crystal & symmetry & case & experimental value & method & volume [Å³ per atom] \\
\hline
Mo & Im-3m & +1.5% uniaxial strain along [001] & unstrained Mo (Im-3m): volume 15.59 Å³/atom (diffraction) & DFT (PBEsol) & 15 \\